Simulation summary

| formula | space group | case | lab value | method | remark | calculated band gap [eV] |
|---|---|---|---|---|---|---|
| tetragonal CaFeNiSi<sub>2</sub> | I-4m2 | (001) biaxial strain, ε = -2% | - | PBEsol+DMFT | - | 0.00 |
| Y2ScBN4 | Pmmm | - | - | r2SCAN+rVV10 | doubtful: the gap is so narrow that the bands may be crossed or inverted | 0.05 |
| trigonal Ta<sub>2</sub>TiSi<sub>3</sub>C<sub>6</sub> | P3m1 | - | - | HSEsol | - | 0.00 |
| orthorhombic Al<sub>2</sub>TaC<sub>2</sub> | Immm | - | - | HISS | - | 0.00 |
| trigonal Bi<sub>2</sub>Sb<sub>4</sub>SeTe<sub>8</sub> | P3m1 | shear strain of +4.5% between the [1-100] and [11-20] directions | - | HSE06+D3 | - | 0.40 |
| triclinic C<sub>20</sub>H<sub>16</sub>Br<sub>4</sub>FeS<sub>8</sub>Se<sub>8</sub> | P-1 | (010) biaxial strain, ε<sub>∥</sub> = -2.4%, ε<sub>⊥</sub> = 0 | - | HSE06+D3(BJ) | - | 0.00 |
| HfTaGaC | P-3m1 | - | - | r²SCAN | - | 0.00 |
| rhombohedral LiScHf<sub>2</sub>O<sub>6</sub> | R3 | cell parameters taken from LiScPb<sub>2</sub>O<sub>6</sub> | - | PBEsol | - | 4.53 |
| hexagonal SrTl<sub>2</sub>P<sub>2</sub> | P6<sub>3</sub>/mmc | - | - | LAK | - | 0.00 |
| hexagonal Sc<sub>3</sub>Ir<sub>2</sub>Ag<sub>3</sub> | P-62m | - | - | MS-PBEl | - | 0.00 |
| orthorhombic C<sub>2</sub>H<sub>2</sub>N<sub>2</sub>S<sub>2</sub> | Pbca | at p = 1.5 GPa | - | evGW0@r2SCAN | - | 5.12 |
| orthorhombic SrCuO<sub>2</sub> | - | uniaxially strained by -3.6% along [001], zero transverse strain | SrCuO2 (Cmcm): optical gap 1.42 eV (roughly, for light polarised along the Cu–O chains, at 300 K, by optical absorption and photoreflectance, on a single crystal) | HSE06 | - | 0.00 |